Task: estimate the r2SCAN + SOC result for CsRbEu2Bi2 (P4mm).
Answer: MAE/V 0.0078 MJ/m³ and magnetic anisotropy energy (MAE) 0.0067 meV per magnetic atom

Q: What does vdW-DF2 give for cubic LiI (remark: without LO-TO splitting)?
A: The maximum zone-center phonon frequency (no LO-TO splitting) is 66 cm-1.
When LiI (Fm-3m) is measured, the highest zone-centre phonon is 144 cm⁻¹ (film, far-infrared transmission).

Task: estimate the r2SCAN result for Ge2 Pt1 (#14).
Answer: electric field gradient V$_{zz}$ at Pt 9.28 ×10²¹ V/m² and Pt-site field-gradient asymmetry parameter 0.59

Task: estimate the r2SCAN result for As1 Ir1 Y1 (#109).
Answer: electric field gradient V$_{zz}$ at Ir 30.1 ×10²¹ V/m², Ir-site field-gradient asymmetry parameter 0.60, Ir quadrupolar coupling constant C$_{Q}$ (absolute value) 595 MHz and highest Ir NQR frequency 315 MHz

Task: estimate the HSE06 result for the complex formed by substitutional F on the O site and substitutional Si on the Al site in rhombohedral LaAlO$_{3}$ (#167) (remark: shallow levels aren't counted).
Answer: only thermodynamically stable charge state 2 e

Q: What does HSE06 give for Cu3RuCl2F6 (C2/m)?
A: The calculated energy band gap is 0.2 eV.

Q: What does r2SCAN+rVV10 give for C$_{9}$H$_{6}$O$_{2}$ (#2)?
A: The mean atoms-in-molecules (AIM) charge on H is 0.18 e.

Task: estimate the r2SCAN result for Sc3IrPd2Al3 (P-62m).
Answer: electric field gradient V$_{zz}$ at Ir -21.7 ×10²¹ V/m² and Ir-site field-gradient asymmetry parameter 0.00